Simulation summary

At the PET-OMAD-S (machine-learned potential) level, Ag9InBi2 (P-6m2, No. 187) (remark: without LO-TO splitting) shows a highest Γ-point phonon frequency of 165 cm⁻¹.
At the GGA-PBEsol level, Ru2CoNi (Pmmm, No. 47) shows a total magnetic moment per atom of 0.34 Bohr magnetons per atom.
According to LAK, ferric niobate (FeNbO4) (Cmmm, No. 65) (ferromagnetic) (remark: doubtful: it includes the strain energy of another functional's geometry) has an E_f of -2.50 eV atom⁻¹.
According to GGA-PBEsol, B3Al2P3As2 (Imm2, No. 44) has a min. optical phonon freq. at Γ (imag. as negative) of 74.60 cm⁻¹.
At the SevenNet-l3i5 (machine-learned potential) level, Ti4CoNiCu2 (P4mm, No. 99) (biaxially strained by +1.2% in the (110) plane) shows a strain-induced change in total energy of 3.702 meV per atom and a half-trace of the in-plane stress tensor (compression negative) of 3.444 GPa.
According to LDA, Ba2TiMoO6 (Fm-3m, No. 225) has an average volume per atom of 12.4 Å^3/atom.
At the GGA-PBE level, Lu6Fe2In (Immm, No. 71) shows a largest atomic spin magnetic moment of 1.350 Bohr magnetons.
At the LDA level, iron dichloride (FeCl2) (C2/m, No. 12) (remark: not the ground state) shows a total magnetic moment per atom of 0.00 Bohr magnetons per atom. As measured, FeCl2 (R-3m) has a saturation moment per atom of 1.467 μB (single crystal, in a saturating field, 4.2 K, saturation magnetisation above the metamagnetic transition).
At the GGA-PBE level, FeNiB2 (Pmc2_1, No. 26) (ε = -2.25% along [100], all other strain components zero) shows an average nearest-neighbor distance ⟨dNN⟩ of 1.946 Å, a shortest bond length from Ni to its first coordination sphere of 2.093 Å and a d_max from Ni to its first coordination shell of 2.147 Å.
According to GGA-PBE, ordered W0.5Mo0.5Al5 (P312, No. 149) has a unit-cell parameter a of 4.910 Å, a c-axis lattice parameter of 8.882 Å, a density ρ of 4.921 g/cm3, an average nearest-neighbor distance ⟨dNN⟩ of 2.753 Å, a shortest bond length from Mo to its first coordination sphere of 2.749 Å and a d_max from Mo to its first coordination shell of 2.835 Å.
At the GGA-PBEsol level, marcasite-type ruthenium diphosphide (biaxially strained by -1.5% in the (100) plane) shows a strain-induced change in total energy of 8.261 meV per atom and a half-trace of the in-plane stress tensor (compression negative) of -6.175 GPa.
At the GGA-PBEsol level, zincblende aluminum monophosphide shows an isotropic Poisson ratio (VRH) of 0.275, a Vickers hardness (empirical model) of 6.946 GPa, a vL (polycrystal) of 7.934 km/s, a shear sound speed (polycrystalline) of 4.420 km/s and a Debye temperature (elastic) of 536.0 K. Experiment gives AlP (F-43m) a Vickers hardness of 9.4 GPa (zincblende) and a Debye temperature of 687 K (300 K).